Formula, Symmetry, System, measured, Theory, Computed bandgap energy [eV]
C15 ZrZn2, Fd-3m, "-3% uniaxial strain along [001], other dimensions held", "unstrained ZrZn2 (Fd-3m): band gap 0 eV (a metal, no gap)", DFT-LDA, 0.00
Ba1 Ga1 H1 Si1, "P3m1, No. 156", -, -, GW (G₀W₀@LDA), 0.77
Ca3 N1 Sb1, "Pm-3m, No. 221", +1.2% uniaxial strain along [001], -, PBE+D3, 0.34
Ag1 Ga1 Pt1 Ru1, "F-43m, No. 216", on the lattice of RuPtAgAl, -, DFT (r2SCAN), 0.00
L12 Pt3In, Pm-3m, -, "band gap 0 eV (Cu3Au type, a metal, no gap)", DFT (PBEsol), 0.00
β-beryllia, -, -, BeO (P63mc): band gap 10.6 eV, HSE06@PBE, 9.04
Au1 Cl6 Cs2 Sb1, "Fm-3m, No. 225", on the lattice of Cs2AgSbCl6, -, hybrid DFT (HSE06), 1.01
rock-salt sodium bromide, "Fm-3m, No. 225", -, "band gap 7.5 eV (rock-salt, approximate)", HSE06@PBE, 5.34
Al1 B2 P3, "I-4m2, No. 119", -, -, DFT (PBEsol), 0.44
Al1 N2 Sc1, "P4/nmm, No. 129", +1.6% biaxial strain in the (001) plane, -, RPBE, 0.36
Ga2 Ir1 Li1, "Fm-3m, No. 225", at 9 GPa, "Ga2 Ir1 Li1 (Fm-3m) at ambient pressure: band gap 0 eV (a metal, no gap)", optB88-vdW, 0.00
Br1 I1 Na2, "P4/mmm, No. 123", -, -, DFT-LDA, 3.75